Calculated properties

- Ru2TaIn [Fm-3m]: r2SCAN meta-GGA volume per atom 16 Å^3/atom
- ordered PtSe0.25S0.75 [I-42m]: r2SCAN meta-GGA volume per atom 19 Å^3/atom
- rock-salt InSe [Fm-3m]: r2SCAN meta-GGA volume per atom 25 Å^3/atom
- BaCu2P2 [I4/mmm]: r2SCAN+rVV10 volume per atom 19 Å^3/atom
- Ga6P5SCl [Pmn21]: r2SCAN+D4 volume per atom 21 Å^3/atom
- LaPtSi3 [I4mm]: DFT (PBEsol) volume per atom 18 Å^3/atom
- DyCo3B2 [P6/mmm]: r2SCAN meta-GGA volume per atom 11 Å^3/atom [measured: volume 11.02 Å³/atom (diffraction)]
- ZrZnGa2 [P4/mmm]: DFT (PBEsol) volume per atom 16 Å^3/atom
- Ba2CaF6 [I4/mmm]: r2SCAN meta-GGA volume per atom 18 Å^3/atom
- CaPtSi [Pnma]: r2SCAN+rVV10 volume per atom 18 Å^3/atom
- Rb3Ag3As2 [R-3m]: r2SCAN+rVV10 volume per atom 29 Å^3/atom
- beryllium polyphosphate [Cc]: r2SCAN+rVV10 volume per atom 15 Å^3/atom [measured: BeP2O6 (P21/c): volume 11.51 Å³/atom (diffraction)]
- Cs2Pb2Si4O11 [Fmm2]: r2SCAN meta-GGA volume per atom 19 Å^3/atom
- sodium hexachlorohafnate [P-31m]: r2SCAN+rVV10 volume per atom 25 Å^3/atom
- CsKTeSe2 [Cmc21]: r2SCAN meta-GGA volume per atom 37 Å^3/atom
- PbB4O7 [Pmn21]: r2SCAN meta-GGA volume per atom 9 Å^3/atom [measured: volume 8.58 Å³/atom (293 K, diffraction)]